compound  symmetry  case  functional  volume [Å³/atom]  lab value
galena (PbS)  -  +1% biaxial strain in the (001) plane  RPBE  28.6  unstrained PbS (Fm-3m): volume = 25.98 Å³/atom (200 K, diffraction)
Ti2Si3C5  R3m  -  PET-OMat-S (machine-learned potential)  11.6  -
TaNb2C3  Immm  -  MACE-MPA-0 (machine-learned potential)  11.4  -
InGaS3  C2/m  +0.5% biaxial strain in the (001) plane  PET-OMAD-S (machine-learned potential)  21.6  -
FeTi₂S₄  C2/m, no. 12  +1% biaxial strain in the (001) plane  SevenNet-0 (machine-learned potential)  15.9  -
SnO  C2/m, no. 12  -  DFT (PBE)  19.5  SnO (P4/nmm): volume = 17.46 Å³/atom (diffraction)
C  R3̄m, no. 166  +1% uniaxial strain along [1-100]  rev-vdW-DF2  9.1  unstrained C (Fd-3m): volume = 5.67 Å³/atom (293 K, diffraction)
Sr₂SnTiO₆  P4/mmm, no. 123  started as P4/mmm  rigid-ion Morse (force field)  12.8  -
Cr₂GaAs  P2₁, no. 4  -  PET-OMat-S (machine-learned potential)  14.4  -
W5Mo2N7  P-6m2  -  SevenNet-0 (machine-learned potential)  10.4  -
GeScGaTe4  R3m  -  rev-vdW-DF2  28.2  -
Hf₂ZrC₃  C2/m, no. 12  -  DFT (PBE)  12.8  -
GaSb₂P₃  I4̄m2, no. 119  -  PET-OMAD-S (machine-learned potential)  24.6  -
BaPbAsI  Pmm2, no. 25  -  DFT (PBE)  51.5  -
ZnInAlO4  Imma  -3% uniaxial strain along [010]  DFT (PBEsol)  10.9  -
SrTiN₂  P6̄m2, no. 187  -  DFT (PBE)  16.0  -